1. In2Al5Sb7 (space group I-4m2): DFT (PBEsol) hole eff. mass (directional harmonic avg.) 0.133 m_0, arithmetic mean of the Voigt and Reuss shear moduli 26.33 GPa, Hill-averaged Young's modulus 67.28 GPa, elastic stiffness constant C11 90.96 GPa, elastic stiffness constant C12 22.70 GPa
2. CuSnSeS2 (space group C2/m): DFT-LDA density of states within about 0.2 eV of the Fermi energy 0.439 states/eV per atom
3. NaAg4I5 (space group I4/mmm): DFT (PBEsol) computed lowest direct band-gap energy E_dir 2.042 eV
4. CdSiN2 (space group I-42d): PET-OMAD-S (machine-learned potential) V/N 11.8 Å³/atom
5. ordered Zn0.25Cd0.75S (space group Pm-3m): DFT (PBEsol) V/N 18.9 Å³/atom
6. ordered TiGe0.5Si1.5 (space group P4/nmm): r2SCAN+D3(BJ)-ATM+SOC ΔHf -0.31 eV per atom
7. ordered In1.5Al0.5S3 (space group Cm), sheared by +1.2% between the [100] and [010] axes: DD-r2SCANH (remark: doubtful: the cells may differ in a second way, such as a distortion that only some of them made, so their differences needn't come from the stated change) computed band-gap energy 1.94 eV
8. Fe4Pt4AlGa (space group P2/m): r2SCAN meta-GGA V/N 13.9 Å³/atom
9. HfMg5 (space group Cmmm): HSE06 hybrid DFT K0 48 GPa
10. Na2TlInBr4 (space group P2/m), [100] axis strained by +3%, remaining dimensions unchanged: LAK computed band-gap energy 2.99 eV
11. TiMoAu (space group P4/nmm): HSE06 hybrid DFT V/N 16.1 Å³/atom
12. manganese aluminum (MnAl) (space group P4/mmm), at a pressure of 15 GPa: WC spin polarisation of the electronic states near the Fermi level -83.00 %, maximum local spin moment 1.729 μB; vs measured: MnAl (τ, P4/mmm) at ambient pressure: ordered moment = 1.94 μB (for Mn)
13. hafnium diantimonide (HfSb2) (space group P4/nmm): HSE06 hybrid DFT V/N 24.0 Å³/atom; vs measured: HfSb2 (Pnnm): volume = 24.00 Å³/atom (diffraction)
14. Ca2CdO3 (space group Immm): DFT-LDA hole eff. mass (directional harmonic avg.) 1.125 m_0
15. ordered In1.5Al0.5P (space group Ibam): r2SCAN+SOC ΔHf -0.09 eV per atom
16. NaCu2VSe4 (space group P-42m): HISS+SOC V/N 28.6 Å³/atom